Computed values

formula  space group  system  theory  remark  result  lab value
ordered PbSi0.5Ge0.5O4  No. 6  -  LDA  doubtful: it includes the strain energy of another functional's geometry  formation energy -1.7 eV/atom  -
TiSn3O8 (titanium tin oxide)  No. 71  uniaxial strain ε = -1.5% along [100]  PBE  without LO-TO splitting  highest zone-center phonon frequency 721 cm-1  -
As2CdSi  No. 160  -2.4% (0001) biaxial strain  PET-MAD-S 1.6 (machine-learned potential)  -  volume 24 Å³/atom  -
Au2InScF6 (gold indium scandium fluoride)  No. 225  in the Tl2InScF6 lattice  PBEsol  -  mean distance to the nearest neighbour 2.349 Å; mean distance from the Au site to its 12 nearest neighbours 3.204 Å  -
Pb2NbTiO6 (lead niobium titanium oxide)  No. 123  +2.4% (110) biaxial strain  LDA  -  strain normal to the (110) plane -2.285 %  -
In4SbP3  P-43m  +1.5% biaxial strain in the (001) plane  r2SCAN  -  density 4.942 g/cm³; mean distance to the nearest neighbour 2.621 Å; shortest distance from In to its first shell of neighbours 2.599 Å; longest distance from In to its first shell of neighbours 2.763 Å; strain normal to the (001) plane -1.613 %  -
ZrSi5N8  I-4  -  PBEsol  -  formation energy -1.1 eV/atom  -
ordered Zr0.75Ti0.25SSe  No. 156  -  PET-MAD-S 1.6+D3(BJ) (machine-learned potential)  without LO-TO splitting  highest zone-center phonon frequency 331 cm-1  -
ordered Sn0.5Ge0.25Si0.25  No. 25  -  PET-OMat-S (machine-learned potential)  -  elastic Debye temperature 261.0 K  -
AlAs  F-43m  on the lattice of AlP  MS2  -  hole mass (harmonic mean over directions) 0.308 m_e  -
PbCdS2 (lead cadmium sulfide)  No. 156  at p = 3 GPa  r2SCAN  -  lattice constant a 4.091 Å; lattice constant c 7.759 Å; density 5.666 g/cm³; mean distance to the nearest neighbour 2.570 Å; shortest distance from S to its first shell of neighbours 2.495 Å; longest distance from S to its first shell of neighbours 2.734 Å  -
HfSeTe  No. 10  uniaxial strain ε = -1.2% along [100]  LDA  -  calculated band gap 0.0 eV  -
KInP2S7  C2  -2.25% biaxial strain in the (001) plane, other dimensions held  PBEsol  -  mean distance to the nearest neighbour 2.195 Å; shortest distance from K to its first shell of neighbours 3.301 Å; longest distance from K to its first shell of neighbours 3.463 Å  -
CsCl-type FeTi  -  -  EAM (force field)  -  shear modulus (Hill average) 55.60 GPa; Young's modulus (Hill average) 147.4 GPa; elastic constant C11 175.2 GPa; elastic constant C12 124.0 GPa; elastic constant C44 92.83 GPa  C11 310 GPa (B2 (CsCl type), ultrasonic resonance and velocity), C12 86 GPa (B2 (CsCl type), ultrasonic resonance and velocity), C44 74.9 GPa (B2 (CsCl type), ultrasonic resonance and velocity)
IrCu2 intermetallic  No. 164  -  PBE  -  volume 13 Å³/atom  -
low quartz (O2Si)  -  +0.8% (0001) biaxial strain  PBE0@PBE  -  calculated smallest direct gap 8.567 eV  unstrained O2Si (P42/mnm): optical gap 8.75 eV (single crystal, 290 K, optical absorption threshold)
BaSnO3 (barium tin oxide)  No. 65  in the PbSnO3 lattice  PBE  -  mean distance to the nearest neighbour 2.247 Å; mean distance from the Ba site to its 5 nearest neighbours 2.934 Å  -
Cu2AgIn intermetallic  No. 216  -  PET-OMat-S (machine-learned potential)  -  elastic constant C11 93.42 GPa; elastic constant C12 97.16 GPa; elastic constant C44 39.34 GPa  -
W2Ta2SSe7  P3m1  -  LDA  -  density of states within about 0.4 eV of the Fermi level 0.357 states/eV per atom  -
AlGa2N3 (aluminum gallium nitride)  No. 164  in the AlSc2N3 lattice  PBE  -  bulk modulus 123 GPa  -
HfPtSi  F-43m  on the lattice of TiPtSi  PBEsol  -  calculated smallest direct gap 2.215 eV  -
Ag2Se4SiZn  No. 164  -  LDA  doubtful: it includes the strain energy of another functional's geometry  formation energy -0.1 eV/atom  -
fcc Ir  -  -  r2SCAN  -  bulk modulus 378 GPa  bulk modulus 371 GPa (fcc, 298 K, annealed)
BaF6Te  No. 43  uniaxial strain ε = -1% along [010]  PET-OMat-S (machine-learned potential)  -  energy relative to the unstrained cell 0.260 meV/atom; uniaxial stress, positive in tension -0.501 GPa  -